Simulation summary

With r²SCAN, we obtain for ScNa₃Br₆ (P3̄1c) an enthalpy of formation of -1.9 eV/atom. Calculations on LuSeO₃F (P2₁/m) with r²SCAN yield a total magnetic moment per atom of 0.0 μ_B/atom. As measured, BaP2O6 (amorphous) has a density of 3.66 g/cm³ (melt-quenched glass). With r²SCAN+rVV10, we obtain for gamma-barium metaphosphate a calculated density of 3.96 g/cm³, a formation energy ΔEcp relative to the most competing phases of -27 meV/atom and a cohesive energy (E_coh) of 5.72 eV/atom. With r²SCAN+rVV10, we obtain for AgSb5S8 (P-1) an atomic volume of 25 Å³/atom. Calculations on NbI₂Cl₃ (P1̄) with r²SCAN+rVV10 yield an enthalpy of formation of -1.2 eV/atom. With r²SCAN+D4, we obtain for ThPI (Pmmn) a total magnetic moment per atom of 0.0 μ_B/atom. Calculations on Al₂GaPt₂ (P3̄m1) with r²SCAN yield an enthalpy of formation of -0.9 eV/atom. With r²SCAN, we obtain for PtBa₂Na (R3̄m) an atomic volume of 46 Å³/atom. Calculations on Al₂MgP₂ (P6₃/mmc) with r²SCAN+rVV10 yield a calculated density of 2.41 g/cm³, a formation energy ΔEcp relative to the most competing phases of 101 meV/atom and a cohesive energy (E_coh) of 3.85 eV/atom. With r²SCAN, we obtain for Ta₂CdSr₃O₉ (P3̄m1) a calculated band gap Eg of 4.0 eV. Calculations on Ir2AlGe2 (P-3m1) with GGA-PBEsol yield a total magnetic moment per atom of 0.0 μ_B/atom. In the lab, Ca3WO6 (P21/c) shows a static permittivity of 15.3 (polycrystal, microwave dielectric measurement). Calculations on tricalcium tungstate (P2₁/c) with HSE yield a static dielectric constant of 26.